Computed values

At the PBE level, rhombohedral Zr2Ti3N5 (R-3m) (-1% biaxial strain in the (0001) plane) shows an a-axis lattice constant of 3.083 Å, a lattice parameter c of 38.27 Å, a ρ of 6.264 g/cm^3, a mean nearest-neighbor separation of 2.168 Å, a shortest Ti nearest-neighbour distance of 2.145 Å and a longest Ti–neighbour distance in the first coordination sphere of 2.149 Å.
When Ga3AlN4 (alloy, P63mc) is measured, the band gap is 3.95 eV (film, 106 nm, 300 K, spectroscopic ellipsometry). According to GW (G0W0 from PBE), Ga3AlN4 (P-43m) (+1.6% biaxial strain in the (001) plane) has a calculated bandgap energy of 3.42 eV.
As measured, GeBr4 (P21/c) at ambient pressure has a volume of 34.68 Å³/atom (93 K, diffraction). According to r2SCAN+D3(BJ), β-germanium tetrabromide (at 3 GPa) has a mean atomic volume of 28.1 Å3/atom.
At the GFN1-xTB (tight binding) level, Ge2Si (P3m1) (-0.75% uniaxial strain along [11-20]) shows a strain energy of 0.436 meV/atom and a uniaxial tensile stress (negative in compression) of -0.791 GPa.
According to PBE, orthorhombic NbV3O8 (Cmmm) (+3.38% shear strain between [001] and [010]) has a net magnetization of 0.33 μ_B/atom.
As measured, LaPd2Ge2 (I4/mmm) at ambient pressure has a band gap of 0 eV (a metal, no gap). At the r2SCAN+rVV10 level, tetragonal LaPd2Ge2 (I4/mmm) (at 8 GPa) shows a calculated bandgap energy of 0.00 eV.
At the PBE+D3(BJ) level, hexagonal WPCl (P-6m2) shows a ρ of 8.207 g/cm^3, a mean nearest-neighbor separation of 2.502 Å, an a-axis lattice constant of 3.011 Å, a lattice parameter c of 12.90 Å and an average Cl-site bond length (3 nearest neighbors) of 2.522 Å.
According to r2SCAN, rhombohedral Sn3HgSe4 (R-3m) (on the lattice of Pb3HgSe4) has a mean nearest-neighbor separation of 3.020 Å and an average Sn-site bond length (6 nearest neighbors) of 3.046 Å.
According to PET-MAD-S 1.6 (machine-learned potential), Hf2MoNbN4 (P-6m2) has an elastic stiffness coefficient c44 of 154.6 GPa, a Voigt-Reuss-Hill Poisson ratio ν_VRH of 0.222, a polycrystalline longitudinal sound velocity of 6.349 km/s, a polycrystalline transverse sound velocity of 3.794 km/s and a Debye characteristic temperature from elastic data of 564.9 K.
According to PBE, VBO3 (R-3c) (on the lattice of AlBO3) has a polycrystalline transverse sound velocity of 4.998 km/s and a Debye characteristic temperature from elastic data of 829.2 K.
When unstrained FeP (Pnma) is measured, the ordered moment is 0.37 μB (for Fe, 4.2 K, Fe II site). According to PBEsol, MnP-type iron monophosphide (Pnma) (-2% biaxial strain in the (010) plane) has a maximum spin magnetic moment on a single atom of 0.624 μB.
At the PBE level, orthorhombic MnCoPdNi (Pmm2) (+2% biaxial strain in the (010) plane, other dimensions held) shows a calculated bandgap energy of 0.00 eV.
According to MACE-MPA-0 (machine-learned potential), orthorhombic Ga3AsSb2 (Imm2) (+3.6% shear strain between [010] and [001]) has a strain energy of 4.218 meV/atom and a shear stress σ_s of 1.353 GPa.
At the MACE-MPA-0 (machine-learned potential) level, hexagonal Li2CS3 (P6_3/mcm) shows a mean atomic volume of 16.0 Å3/atom.
At the MACE-MPA-0 (machine-learned potential) level, tetragonal Sn2AlTaO6 (P4/mmm) shows a mean atomic volume of 12.4 Å3/atom.
According to PBEsol, SnGe2O6 (C2/c) (+0.5% biaxial strain in the (001) plane) has a mean atomic volume of 13.5 Å3/atom.